* Cu3SbSe3 in Pnma, on the r2SCAN structure: CAM-B3LYP theoretical band gap 3.82 eV [experimental value: band gap 0.95 eV (powder, 295 K, optical absorption edge)]
* NaCeP2Se6 in P21/c: revPBE lattice constant a 12.983 Å, lattice constant b 7.932 Å, lattice constant c 11.985 Å, cell angle β 113.76 degrees
* NdTe2 in P4/nmm: RPBE formation energy -1.22 eV/atom
* chalcopyrite CdSiP2: r2SCAN+D3 theoretical band gap 1.57 eV [experimental value: band gap 2.2 eV]
* CdCl2-type NiI2 in R-3m, on the r2SCAN+U+rVV10 structure: r2SCAN+U+rVV10 with independent particles and r2SCAN+U+rVV10's gap (remark: at long wavelengths) refractive index 2.52, birefringence 0.107
* tetradymite-type Sb2Te2Se: r2SCAN+D3 volume 31.0 Å³/atom [experimental value: volume 30.32 Å³/atom (302 K, diffraction)]
* Cu3Bi6S10I in Pnma: HSE06+D3 theoretical band gap 1.46 eV
* wurtzite ZnO in P6_3mc: HSE06 bulk modulus 145 GPa [experimental value: bulk modulus 139 GPa (wurtzite, low-temperature limit)]
* NdVO4 in I41/amd: PBE highest phonon at Γ with LO-TO splitting 915 cm⁻¹
* alpha-NbO2 in I41/a: RPBE formation energy -2.36 eV/atom [experimental value: formation enthalpy -796.22 kJ/mol (α, 298 K)]
* Heusler Ni2TiGa in Fm-3m: BLYP volume 13.3 Å³/atom [experimental value: volume 12.71 Å³/atom (diffraction)]
* CsCl-type RhY: vdW-DF-cx volume 19.3 Å³/atom [experimental value: volume 19.77 Å³/atom (diffraction)]
* BaMn2P2 in I4/mmm: rVV10 isotropic shear modulus 46.6 GPa, isotropic Young's modulus 119 GPa, isotropic Poisson's ratio 0.271, elastic constant C11 143 GPa, elastic constant C12 69.5 GPa, elastic constant C13 60.1 GPa
* ZrSiS in P4/nmm: OFR2 longitudinal speed of sound 7.36 km/s, transverse speed of sound 4.44 km/s, Debye temperature 568 K
* AlB2-type HfB2 in P6/mmm: r2SCAN volume 9.9 Å³/atom [experimental value: volume 9.90 Å³/atom (diffraction)]
* KIO4 in I41/a: r2SCAN0 theoretical least direct gap 5.84 eV
* rocksalt PbSe, on the r2SCAN+rVV10 structure: G0W0 and the Wannier-Mott model, for the lowest exciton, which may be dark or indirect (remark: with the binding by the Wannier–Mott model) theoretical optical gap 0.87 eV [experimental value: band gap 0.27 eV (approximate)]
* SnCs2P2Se6 in P2_1/c: HSE06, corrected for spin-orbit coupling formation energy -0.69 eV/atom
* B2 YIr in Pm-3m: MS2 lattice constant a 3.401 Å [experimental value: a = 3.4 Å (diffraction)]
* vacancy-ordered double perovskite Cs2TeBr6: AM05 lattice constant a 11.236 Å [experimental value: a = 10.916 Å (single crystal, 293 K, single-crystal X-ray diffraction)]
* L21 GaHfPd2: vdW-DF-cx magnetic moment 0.00 μB/atom
* InBr in Cmcm: HSE06+D3 theoretical band gap 1.23 eV [experimental value: band gap 2.13 eV (single crystal, 2 K, wavelength-modulated absorption)]
* Co3YB2 in P6/mmm: revPBE lattice constant a 5.031 Å, lattice constant c 3.026 Å [experimental value: a = 5.033, c = 3.037 Å (polycrystal, powder XRD)]
* fct PtFe: PBE magnetic moment 1.64 μB/atom [experimental value: net moment 1.7 μB/atom]
* portlandite CaO2H2: PBE elastic constant C33 28.0 GPa, elastic constant C44 7.6 GPa, elastic constant C66 33.7 GPa [experimental value: C33 33.6 GPa (single crystal, Brillouin scattering), C44 12 GPa (single crystal, Brillouin scattering), C66 35 GPa (portlandite, single crystal, Brillouin spectroscopy)]
* B1 RbH: PBE volume 27.7 Å³/atom [experimental value: volume 27.35 Å³/atom (298 K, diffraction)]
* LiAlO2 in P41212: HSEsol theoretical band gap 6.53 eV
* dolerophanite (Cu2O5S): r2SCAN+rVV10 volume 11.7 Å³/atom [experimental value: volume 11.94 Å³/atom (diffraction)]
* B1 RbBr, on the r2SCAN+rVV10 structure: r2SCAN+rVV10 with independent particles and HSE06's gap, at 589 nm refractive index 1.62, birefringence 0.000 [experimental value: refractive index 1.553 (single crystal, at 589 nm, 298 K)]
* half-Heusler HfCoSb in F-43m: vdW-DF3-opt2 isotropic shear modulus 84.7 GPa, isotropic Young's modulus 214 GPa, isotropic Poisson's ratio 0.261, elastic constant C11 286 GPa, elastic constant C12 80.9 GPa, elastic constant C13 80.9 GPa [experimental value: Young's modulus 192 GPa (half-Heusler, polycrystal, spark plasma sintered, PEM)]
* rhombohedral PbCs4Br6, on the r2SCAN+rVV10 structure: GLLB-SC theoretical band gap 6.21 eV [experimental value: optical gap 3.6 eV (powder, 295 K, diffuse reflectance)]
* CsGdZnTe3 in Cmcm: r2SCAN+rVV10 formation energy -1.30 eV/atom